TiN [F-43m] / PET-OMAD-S (machine-learned potential) / G$_{Hill}$: 71.55 GPa / VRH-averaged elastic modulus E: 192.2 GPa / E − E$_{rocksalt}$: 383.4 meV per atom / ν (Hill average): 0.343 / aggregate compressional wave velocity V$_P$: 8.276 km/s / polycrystalline transverse sound velocity: 4.048 km/s [measured: TiN (Fm-3m): shear modulus 173 GPa (Brillouin scattering), Young's modulus 350 GPa, longitudinal speed of sound 9.4 km/s (Brillouin scattering), transverse speed of sound 5.72 km/s (Brillouin scattering); TiN (cubic, Fm-3m): Poisson's ratio 0.19]
ZrTi$_2$S$_2$Se$_4$ [C2/m, monoclinic] / r²SCAN+rVV10 / volume per atom: 22.4 A^3/atom
ordered Rb$_{0.5}$K$_{0.5}$Br [Fm$\bar{3}$m, cubic] / LDA (remark: without LO-TO splitting) / highest-frequency Γ mode without LO–TO splitting: 96 cm⁻¹
zirconium disulfide (ZrS$_2$) [R$\bar{3}$m, rhombohedral], +3% biaxial (0001) strain at constant perpendicular cell length / evGW0@r²SCAN / computed band gap: 2.09 eV [measured: unstrained ZrS2 (1T, P-3m1): band gap 1.68 eV]
NiAuIn$_2$ [P$\bar{3}$m1, trigonal] / LDA / electronic density of states near the Fermi level (within about 0.2 eV): 0.425 states/eV per atom / average Fermi velocity: 8.471 10⁵ m/s
Ba$_2$SrS$_3$ [P$\bar{3}$m1, trigonal] / HSE06 / computed band gap: 3.17 eV
SrCa3S4 [P4/mmm] / PBEsol / volume per atom: 23.6 A^3/atom
CsK3Au2As2 [Pm] / r²SCAN+D3(BJ)-ATM (remark: doubtful) / average electronic part of the relative permittivity: 6.344 / orientationally averaged refractive index in the long-wavelength limit: 2.519
Cl$_3$F [Cmc2$_1$, orthorhombic], at 4 GPa / rVV10 (remark: without LO-TO splitting) / highest-frequency Γ mode without LO–TO splitting: 452 cm⁻¹
ordered MgSe$_{0.5}$Te$_{0.5}$ [R3m, rhombohedral] / PBEsol / volume per atom: 29.6 A^3/atom
Sc$_2$RuNi [P4/mmm, tetragonal], at 20 GPa / vdW-DF3-opt2 / volume per atom: 14.0 A^3/atom
RhNiZn$_2$ [P4/mmm, tetragonal] / HSE03 / computed band gap: 0.00 eV
CsTlSe [C2/m, monoclinic] / PET-OMat-S (machine-learned potential) / lowest ω$_{opt}$(Γ) (< 0 if imaginary): 30.97 cm⁻¹
A15 V$_3$Au [Pm$\bar{3}$n, cubic], (110) biaxial strain, ε = +1.6% / r2SCAN (remark: without LO-TO splitting) / highest-frequency Γ mode without LO–TO splitting: 238 cm⁻¹
ordered W$_{0.5}$Mo$_{0.5}$Co [Cmmm, orthorhombic] / PBEsol / lowest ω$_{opt}$(Γ) (< 0 if imaginary): 70.42 cm⁻¹ / electron-phonon coupling strength λ: 0.268 / electron MFP at 300 K: 11.57 nm
SrAcInO$_4$ [I4mm, tetragonal] / AM05 / orientationally averaged effective hole mass (harmonic average): 0.702 m_e
FeSi-type chromium monosilicide / PBEsol / volume per atom: 11.8 A^3/atom [measured: volume 12.33 Å³/atom (diffraction)]
HgSnSe$_2$ [P4/mmm, tetragonal] / rVV10 / electronic density of states near the Fermi level (within about 0.2 eV): 0.285 states/eV per atom / average Fermi velocity: 7.086 10⁵ m/s / G$_{Hill}$: 20.50 GPa / VRH-averaged elastic modulus E: 54.38 GPa / elastic tensor component C$_{11}$: 77.73 GPa / elastic tensor component C$_{12}$: 46.51 GPa
Zn$_3$S$_2$Te [Imm2, orthorhombic] / evGW@r²SCAN / computed lowest direct bandgap: 2.842 eV
rubidium dibromoiodide (RbIBr$_2$) [R$\bar{3}$m, rhombohedral] / LDA / average electron effective mass: 0.87 m_e
Mo2TaVC4 [R-3m], on the lattice of Ti2TaVC4 / r2SCAN / electronic density of states near the Fermi level (within about 0.2 eV): 0.517 states/eV per atom
moganite (silica), (010) biaxial strain, ε = +1.5% / r2SCAN / maximum distance from O to its first-shell neighbors: 1.621 Å / out-of-plane strain ε$_⊥$ for the (010) orientation: 0.137 %
CsSrBiBr$_6$ [P312, trigonal], (11$\bar{2}$0) biaxial strain, ε = +0.8% / HISS / computed lowest direct bandgap: 4.834 eV
AuAg$_3$ [I4/mmm, tetragonal], (001) biaxial strain, ε = -3% / MACE-MPA-0 (machine-learned potential) / lowest ω$_{opt}$(Γ) (< 0 if imaginary): 78.80 cm⁻¹